Calculated properties

SevenNet-l3i5 (machine-learned potential) run on calcite-type AlBO3 in R-3c finished: volume = 8.1 Å³ per atom; vs experiment: volume = 7.91 Å³/atom (diffraction)
GGA-PBE run on In3CuSn in Cm finished: volume = 24.2 Å³ per atom